Computed values

Calculations on CaF2-type nickel disilicide with r²SCAN yield a bulk modulus K of 162 GPa. With r2SCAN+D3(BJ), we obtain for tetragonal bismuthyl bromide in P4/nmm (+0.75% uniaxial strain along [100]) a calculated direct gap Eg,dir of 2.736 eV. In experiments on unstrained BiOBr (P4/nmm), the smallest direct gap is 3.0 eV (293 K, optical absorption). With GW (G0W0@PBE), we obtain for ordered Sc0.5In0.5N in R-3m (at 8 GPa) a calculated band gap of 3.01 eV. Calculations on GaAlSb2 in P3m1 with r²SCAN yield an elastic-constant Debye temperature TD of 280.5 K. With PBEsol, we obtain for Pb2ZrRuO6 in R3m a calculated band gap of 0.00 eV. Calculations on trigonal elemental selenium in P3221 with LDA yield a calculated direct gap Eg,dir of 0.229 eV. Experimentally, Se (P3221) has a smallest direct gap of 1.95 eV (at an unstated temperature). With PBE, we obtain for B2 nickel monoaluminide a C44 of 117.9 GPa, a direction-averaged Drude plasma frequency of 7.101 eV, a product of resistivity and electron mean free path, averaged over directions of 7.384 10⁻¹⁶ Ω m², a VRH Poisson's ratio of 0.305, a longitudinal wave velocity of the polycrystalline aggregate of 6.595 km s⁻¹ and a shear sound speed (polycrystalline) of 3.496 km s⁻¹. When it is measured, the C44 is 112.1 GPa (B2) and the Poisson's ratio is 0.318 (ultrasonic pulse-echo). Calculations on NiSn in Pm-3m with SevenNet-l3i5 (machine-learned potential) yield a C11 of 93.41 GPa, a C12 of 83.73 GPa and a C44 of -5.10 GPa. Calculations on CaZrO3 in Cm with r²SCAN yield an average volume per atom of 13.1 Å³/atom. When CaZrO3 (Pm-3m) is measured, the volume is 12.99 Å³/atom (diffraction). Calculations on LiH2N in P42/ncm with PBE+D3(BJ) yield a lowest zone-centre optic mode frequency (negative when imaginary) of 137.1 cm^-1, a mean electronic dielectric constant ε∞ of 3.028, a directionally averaged long-wavelength refractive index of 1.740 and an optical birefringence (extraordinary minus ordinary) of -0.046. Calculations on Nb3WO8 in Cmmm with LAK yield an electronic density of states near the Fermi level (within about 0.4 eV) of 0.398 states/eV per atom. Calculations on half-Heusler MgCuSb in F-43m with PET-OMat-S (machine-learned potential) yield a formation energy from the elements of -0.26 eV/atom. With LDA, we obtain for PbAl2SnO6 in I-42m a formation energy from the elements of -2.25 eV/atom. Calculations on GaAl3N4 in P-43m with rVV10 (remark: doubtful) yield a mh* (harmonic average over directions) of 0.625 m₀. With LAK, we obtain for quartz (silicon(IV) oxide) in P3221 (-1% biaxial strain in the (0001) plane) (remark: doubtful) a mh* (harmonic average over directions) of 3.330 m₀. With PBEsol, we obtain for TaSiGe2 in P-4m2 an average volume per atom of 23.0 Å³/atom. With PBE+D3(BJ), we obtain for WSSe in P-3m1 (+3% biaxial strain in the (0001) plane) an energy relative to the unstrained structure of 25.77 meV atom⁻¹ and a mean in-plane stress σ∥ (positive = tensile) of 7.130 GPa. Calculations on InAl2GaPAs3 in Pm (+1.5% biaxial strain in the (001) plane) with GW (G0W0@PBE) yield a calculated band gap of 1.66 eV. Calculations on CaCo3Mn4O12 in Im-3 with r²SCAN yield a total magnetic moment per atom of 1.05 μB per atom. Calculations on a 2D slab of GeSb2SeTe3 (-1% uniaxial strain along a shortest lattice vector) with LDA (remark: doubtful: the gap is so narrow that the bands may be inverted) yield a me* of 0.10 m₀. Calculations on Ba2BiTaO6 in P4/mmm (at 2.5 GPa) with PBEsol yield an electronic density of states near the Fermi level (within about 0.2 eV) of 0.102 states/eV per atom. With rSCAN, we obtain for InGa2AlSe6 in Cm a calculated band gap of 0.75 eV. Calculations on wurtzite GaAs in P63mc with HSEsol yield a calculated band gap of 1.19 eV. Experiment gives GaAs (cubic, F-43m) a band gap of 1.4 eV (298 K). With PET-MAD-S 1.6 (machine-learned potential), we obtain for InAlTe2 in R-3m (-1.2% uniaxial strain along [11-20]) an energy relative to the unstrained structure of 0.764 meV atom⁻¹ and a uniaxial stress (tension positive) of -0.699 GPa. With PET-OMat-S (machine-learned potential), we obtain for PdNi3Si4 in Pm (remark: without LO-TO splitting) a maximum zone-center phonon frequency (no LO-TO splitting) of 404 cm^-1. With PBE0, we obtain for Ba3Y2O5F2 in I4/mmm a calculated band gap of 6.05 eV. Calculations on Pt3Ni5Si4 in P3m1 with PBE (remark: doubtful: it includes the strain energy of another functional's geometry) yield a formation energy from the elements of -0.47 eV/atom. With PBE, we obtain for Zr3Mo2N5 in R-3m (at 6 GPa) an electronic density of states near the Fermi level (within about 0.2 eV) of 0.480 states/eV per atom. With LDA, we obtain for WHfS2Te2 in P-6m2 an electronic density of states near the Fermi level (within about 0.2 eV) of 0.473 states/eV per atom. Calculations on PtCoSi4 in R-3m with LDA yield an average volume per atom of 14.0 Å³/atom. Calculations on SnSi2O6 in C2 (-1.6% biaxial strain in the (001) plane) with PET-MAD-S 1.6 (machine-learned potential) yield an average volume per atom of 13.9 Å³/atom. With HSE06@PBE, we obtain for a 2D slab of SnCdSe2 (+3% uniaxial strain along a shortest lattice vector, other dimensions held) a calculated band gap of 1.80 eV.